At the r2SCAN level, the (010) surface of Ga2AlAs3 (Imm2) (12.1 Å film) shows a theoretical bandgap of 1.21 eV. At the PBEsol level, NiBiP (100) (Pca2₁, #29) (d_slab = 12.0 Å) shows a work function φ of 4.21 eV. According to PBE, Co on the Ru site in marcasite-type ruthenium diphosphide (12.5% Co doping) has a unit cell dimension a of 5.114 Å, a b of 5.887 Å, a lattice parameter c of 2.892 Å, a mean distance between the dopant and its 6 nearest neighbours of 2.309 Å and a volume change per atom of -1.232 %. According to rVV10, TaMo₃Se₈ (Cm, #8) has a V/N of 21.6 Å³ per atom. According to PBEsol, Sb substituting for Si in HfNi2Si2 (I4/mmm) (1 in 10) has a unit cell dimension a of 3.749 Å, a lattice parameter c of 9.727 Å, a mean distance between the dopant and its 5 nearest neighbours of 2.444 Å and a volume change per atom of 3.259 %. According to PBE, Ga substituting for Al (site 1 of 3) in ZnAl6 (R-3m) (1 in 24) (remark: doubtful) has a lattice parameter c of 47.98 Å. According to PBE, Hg₂SeTe (112̄0) (R3m, #160) (d_slab = 9.1 Å) has an ionization energy of 5.16 eV. At the PBEsol level, a (001) film of Cr (about 10 Å thick) (remark: doubtful) shows a DOS near E_F (about ±0.2 eV) of 1.243 states/eV per atom. At the PBEsol level, AgTaS₃ (Cmcm, #63) shows a V/N of 17.9 Å³ per atom. Experiment gives it a volume of 18.39 Å³/atom (diffraction). At the HSE06@PBE level, an atomically thin sheet of GaSe (gallium selenide) shows a conduction band minimum below the vacuum level of 3.69 eV. According to PBE, zinc-blende ZnS (110) (F4̄3m, #216) (d_slab = 11.6 Å) has a mean nearest-neighbour (NN) spacing of 2.312 Å, a height difference between the highest and lowest nuclei in the film of 9.902 Å and a minimum interatomic distance of 2.276 Å. At the PBEsol level, Ni on the Co site in CoCuAl (F4̄3m, #216) (1 out of 8) shows a DOS near E_F (about ±0.4 eV) of 0.979 states/eV per atom. According to PBEsol, Fe on the Co site in TiCoSb (titanium cobalt antimonide) (R3m, #160) (doped with 25% iron, biaxially strained by -2% in the ordered crystal's own (111) plane) (remark: doubtful: the moment doesn't fit the electron count, so bands are partly filled on this k-mesh) has a net spin magnetic moment per cell of 0.574 Bohr magnetons and a largest atomic spin magnetic moment of 0.474 Bohr magnetons. At the PBE level, alpha-cristobalite germanium dioxide (001) (P4₁2₁2, #92) (d_slab = 9.1 Å) shows a surface energy σ of 1.42 J/m^2. At the r2SCAN level, the neutral Si vacancy (site 1 of 4) in W₃MoSi₈ (P2/m, #10) (24 atoms per supercell) shows an average outward movement of the atoms coordinating the defect site of -0.020 Å and a displacement d_max of the most displaced host atom of 0.123 Å. At the PBE level, Sn substituting for Bi in Ba2BiTaO6 (R-3) (1 in 4) shows a theoretical maximum bandgap in the neighbourhood of the Fermi energy of 0.569 eV and a theoretical electronic gap between occupied and empty levels of 0.000 eV. Measurements on Ba2BiTaO6 (R-3) find a band gap of 3.2 eV (film, 40 nm, optical absorption).